According to DFT (PBEsol), Mo1 N2 W1 (P-6m2, no. 187) (superlattice, 3/3 stacking) has a volume of 10.0 Å³/atom.
According to r2SCAN meta-GGA, B3 C2 Er1 Gd1 (Pmmm, no. 47) (superlattice, 2/2 stacking) has a density of states within about 0.4 eV of the Fermi level of 0.349 states/eV per atom, a spin polarisation near the Fermi level of -22.96 % and a largest spin moment on one atom of 6.959 μB.
According to DFT-LDA, Co2 Cr1 Mo1 Ti4 (P4/mmm, no. 123) (superlattice, 1/1 stacking) has a magnetic moment of 0.00 μB/atom.
According to DFT (PBEsol), K2ScInO4 (P-3m1) (1 + 1 superlattice) has a formation energy of -2.26 eV/atom.
According to DFT (PBEsol), Fe1 Ni1 Rh2 Zr8 (P42_12, no. 90) (superlattice, 2/2 stacking) has a volume of 18.5 Å³/atom.
At the MS1 level, Au4 Ba3 Pd4 Pt1 (P2, no. 3) (superlattice, 2/2 stacking) shows a density of states within about 0.4 eV of the Fermi level of 0.319 states/eV per atom.
In experiments on AlAs (F-43m), the formation enthalpy is -120 kJ/mol. At the r2SCAN+D4 level, aluminum arsenide (P4_2/mnm, no. 136) shows a formation energy of -0.53 eV/atom.
According to r2SCAN meta-GGA, NiPtO4 (P-3m1) (1 + 1 superlattice) (remark: doubtful: it includes the strain energy of another functional's geometry) has a formation energy of -0.62 eV/atom.
Experimentally, PtIn2 (Fm-3m) has a volume of 21.37 Å³/atom (diffraction). At the MS-B86bl level, PtIn2 (Fm-3m) shows a volume of 21.8 Å³/atom.
In the lab, W2B (tetragonal, I4/mcm) shows a density of 17.09 g/cm³ (theoretical (X-ray) density). According to r2SCAN meta-GGA, ditungsten boride (Pbcn, no. 60) has a density of 16.04 g/cm³, a mean distance to the nearest neighbour of 2.145 Å, a lattice constant a of 4.746 Å, a lattice constant b of 6.148 Å, a lattice constant c of 5.373 Å and a mean distance from B to its 6 nearest neighbours of 2.161 Å.
At the MACE-MPA-0 (machine-learned potential) level, SrSe2Te (P-421m) shows a bulk modulus of 30 GPa.
According to EAM (force field), Mo1 Pd2 (I4/mmm, no. 139) has an elastic constant C44 of 51.72 GPa, a Poisson's ratio (Hill average) of 0.403, a longitudinal speed of sound in a polycrystal of 4.033 km/s, a transverse speed of sound in a polycrystal of 1.625 km/s and an elastic Debye temperature of 218.2 K.
According to HSE06 hybrid DFT, Hf1 N1 W2 (P4/nmm, no. 129) has a computed band gap of 0.00 eV.
At the DFT-LDA level, Ta3Fe2 (I4/mmm) shows a magnetic moment of 0.60 μB/atom.
In the lab, Al3 Pt2 (P-3m1) shows a = 4.207, c = 5.173 Å (Ni2Al3 type, powder XRD with LaB6 standard). In the lab, Al3 Pt2 (phase not stated) shows a density of 9.862 g/cm³ (phase stable below 1794 K, X-ray). At the r2SCAN meta-GGA level, Al3 Pt2 (P-3m1, no. 164) shows a density of 9.815 g/cm³, a mean distance to the nearest neighbour of 2.514 Å, a lattice constant a of 4.209 Å, a lattice constant c of 5.195 Å and a mean distance from Pt to its 11 nearest neighbours of 2.702 Å.
At the WC level, Mo1 Pt2 (Immm, no. 71) (remark: doubtful: it includes the strain energy of another functional's geometry) shows a formation energy of -0.40 eV/atom.